PBE run on rock-salt lead monoselenide finished: V/N = 29.9 Å^3/atom; vs expt.: volume = 28.67 Å³/atom (298 K, diffraction)
HSE06@PBE run on orthorhombic In2NCl [Pmn21], 2D sheet, layer count 1 finished: ionisation energy = 6.08 eV